| crystal | space group | case | method | result | experiment |
|---|---|---|---|---|---|
| Ca2Cu4SeS3 | Cm | - | r²SCAN | a-axis length 14.80 Å; cell length b 3.937 Å; c-axis lattice parameter 6.830 Å; density 4.782 g/cm^3; mean NN distance 2.459 Å; ∠(a, c) of the conventional cell 117.3 degrees | - |
| delafossite copper gallium oxide | - | - | r²SCAN | a-axis length 2.966 Å; c-axis lattice parameter 17.15 Å; density 6.302 g/cm^3; mean NN distance 1.884 Å; shortest O nearest-neighbour distance 1.850 Å; longest O–neighbour distance in the first coordination sphere 1.987 Å | a = 3.028, c = 17.112 Å (diffraction), density = 6.034 g/cm³ (X-ray) |
| Ca3CdO4 | Pmmm | biaxial ε_∥ = -1%, (001) plane | r²SCAN | a-axis length 3.347 Å; cell length b 4.726 Å; c-axis lattice parameter 6.761 Å; density 4.605 g/cm^3; mean NN distance 2.363 Å; shortest O nearest-neighbour distance 2.362 Å | - |
| La4N2O3 | C2/m | - | r²SCAN | a-axis length 12.21 Å; cell length b 3.697 Å; c-axis lattice parameter 9.391 Å; density 6.022 g/cm^3; mean NN distance 2.405 Å; ∠(a, c) of the conventional cell 124.7 degrees | - |
| tungstenite (tungsten disulfide) | P6_3/mmc | biaxial ε_∥ = -1%, (0001) plane | r2SCAN+D3(BJ) | a-axis length 3.137 Å; c-axis lattice parameter 12.44 Å; density 7.765 g/cm^3; mean NN distance 2.398 Å; shortest W nearest-neighbour distance 2.398 Å; longest W–neighbour distance in the first coordination sphere 2.398 Å | unstrained WS2 (C7, P63/mmc): a = 3.16, c = 12.3 Å, density = 7.5 g/cm³ |
| InAl2As3 | Imm2 | - | r²SCAN | a-axis length 4.107 Å; cell length b 12.32 Å; c-axis lattice parameter 5.819 Å; density 4.438 g/cm^3; mean NN distance 2.480 Å; shortest As nearest-neighbour distance 2.450 Å | - |
| Ca3V2O8 | C2/m | - | HSE06 | a-axis length 9.981 Å; cell length b 5.516 Å; c-axis lattice parameter 6.766 Å; density 3.413 g/cm^3; mean NN distance 1.830 Å; ∠(a, c) of the conventional cell 113.9 degrees | Ca3V2O8 (R3c): density = 3.177 g/cm³ (X-ray density) |
| YSc2AlN4 | Cmmm | +3.6% biaxial strain in the (010) plane | r²SCAN | a-axis length 6.571 Å; cell length b 8.806 Å; c-axis lattice parameter 3.298 Å; density 4.557 g/cm^3; mean NN distance 2.168 Å; shortest Sc nearest-neighbour distance 2.204 Å | - |
| RbCrF6 | R-3 | -3.6% biaxial strain in the (0001) plane | r²SCAN | a-axis length 7.189 Å; c-axis lattice parameter 7.569 Å; density 3.698 g/cm^3; mean NN distance 1.898 Å; shortest F nearest-neighbour distance 1.766 Å; longest F–neighbour distance in the first coordination sphere 1.766 Å | - |
| NaIrSe2 | R-3m | - | HSE06 | a-axis length 3.793 Å; c-axis lattice parameter 19.74 Å; density 7.557 g/cm^3; mean NN distance 2.635 Å; average bond length from Se to its 3 closest atoms 2.510 Å | - |
| Al2B3N5 | R3m | biaxial ε_∥ = -1.5%, (0001) plane | r²SCAN | a-axis length 2.746 Å; c-axis lattice parameter 34.34 Å; density 3.475 g/cm^3; mean NN distance 1.615 Å; shortest B nearest-neighbour distance 1.520 Å; longest B–neighbour distance in the first coordination sphere 1.673 Å | - |
| Nb5Hf | C2/m | - | r²SCAN | a-axis length 10.38 Å; cell length b 3.348 Å; c-axis lattice parameter 6.719 Å; density 9.535 g/cm^3; mean NN distance 2.818 Å; ∠(a, c) of the conventional cell 106.5 degrees | - |